Simulation summary

According to PET-OMAD-S (machine-learned potential), Hf2TaC3 [Immm] has a formation enthalpy of -0.96 eV per atom.

According to GGA-PBEsol, AlB2-type TaB₂ has a formation enthalpy of -0.70 eV per atom. Experimentally, TaB2 (P6/mmm) has a formation enthalpy of -209.3 kJ/mol (298 K).

At the GGA-PBEsol level, chalcopyrite AgInSe2 [I-42d] shows a formation enthalpy of -0.36 eV per atom. When it is measured, the formation enthalpy is -241.8 kJ/mol.

According to LDA, SiGe3N4O2 [P1] has a formation enthalpy of -1.17 eV per atom.

According to PET-OMAD-S (machine-learned potential), GaAgCaSb₂ [P3m1] has a formation enthalpy of -0.35 eV per atom.

According to GGA-PBEsol, a two-dimensional (2D) nanosheet of Ga₂In₂Se₃S has a formation enthalpy of -0.51 eV per atom.

At the MACE-MPA-0 (machine-learned potential) level, Pd₁₂Hf₃Th [P3̄m1] shows a formation enthalpy of -0.86 eV per atom.

According to GGA-PBEsol, MoLiC₂ [R3̄m] has a formation enthalpy of 0.60 eV per atom.

At the LDA level, a two-dimensional (2D) nanosheet of MoWO₆ [Pmn2₁] (number of layers: 1) (remark: doubtful: it includes the strain energy of another functional's geometry) shows a formation enthalpy of -2.30 eV per atom.

At the GGA-PBE level, AlInBAs₃ [P3m1] shows a formation enthalpy of 0.02 eV per atom.

At the GGA-PBEsol level, ZnSiS₃ [Cc] shows a formation enthalpy of -0.68 eV per atom.

At the r²SCAN level, matlockite-type BaFCl [P4/nmm] shows a formation enthalpy of -3.64 eV per atom.

At the optB88-vdW level, In4Ga4Sb3AsBi4 [R3m] (remark: doubtful: it includes the strain energy of another functional's geometry) shows a formation enthalpy of 0.01 eV per atom.

At the GGA-PBE level, TiO [P-62m] (remark: doubtful: it includes the strain energy of another functional's geometry) shows a formation enthalpy of -2.60 eV per atom. In the lab, TiO (phase not stated) shows a formation enthalpy of -519.7 kJ/mol, or -2.693 eV/atom (298 K).

According to r²SCAN, spinel Rh₂MgO₄ (remark: doubtful: it includes the strain energy of another functional's geometry) has a formation enthalpy of -1.53 eV per atom.

According to MACE-MPA-0 (machine-learned potential), VNb₂Ta₃AsP₅ [Cm] has a formation enthalpy of -0.83 eV per atom.

According to GGA-PBE, SnGeO₄ [Pmmm] (remark: doubtful: it includes the strain energy of another functional's geometry) has a formation enthalpy of -1.54 eV per atom.

At the GGA-PBE level, hexagonal RhB (remark: doubtful: it includes the strain energy of another functional's geometry) shows a formation enthalpy of -0.36 eV per atom.

At the GGA-PBE level, Al₂LaCeSi₂ [Imm2] shows a formation enthalpy of -0.63 eV per atom.

At the PET-OMAD-S+D3(BJ) (machine-learned potential) level, InGa4Sb5 [R3m] shows a formation enthalpy of -0.04 eV per atom.

According to GGA-PBE, SnHfGeSiO₈ [Imm2] (remark: doubtful: it includes the strain energy of another functional's geometry) has a formation enthalpy of -2.19 eV per atom.

At the GGA-PBEsol level, MnP-type PtSi shows a formation enthalpy of -0.69 eV per atom. In the lab, PtSi (Pnma) shows a formation enthalpy of -120 kJ/mol (298.15 K).

At the SCAN level, TiAg₂K₂Te₄ [P4₂/mcm] (remark: doubtful: it includes the strain energy of another functional's geometry) shows a formation enthalpy of -0.78 eV per atom.

According to MACE-MPA-0 (machine-learned potential), a two-dimensional (2D) nanosheet of WNbTeS₃ has a formation enthalpy of -0.74 eV per atom.

According to GGA-PBE, LiCu3 [Pm-3m] has a formation enthalpy of -0.04 eV per atom.

According to PET-OMAD-S (machine-learned potential), SnCuAg₂ [P2₁/m] has a formation enthalpy of 0.00 eV per atom.

According to r²SCAN, RbAsO₂ [Pbcm] has a formation enthalpy of -1.68 eV per atom.

At the LAK level, TiGeSi₂N₄O₂ [P1] (remark: doubtful: it includes the strain energy of another functional's geometry) shows a formation enthalpy of -1.60 eV per atom.

At the r²SCAN level, Co₂Zr₂Mg₃Ba₂ [P2/m] (remark: doubtful: it includes the strain energy of another functional's geometry) shows a formation enthalpy of 0.19 eV per atom.

According to GGA-PBE, NbAs [I4₁md] has a formation enthalpy of -0.69 eV per atom.

According to GGA-PBE, ZnSnO3 [C2/m] has a formation enthalpy of -1.54 eV per atom.

According to PET-OMat-S+D3(BJ) (machine-learned potential), Hf₃SSe₅ [Cm] has a formation enthalpy of -1.40 eV per atom.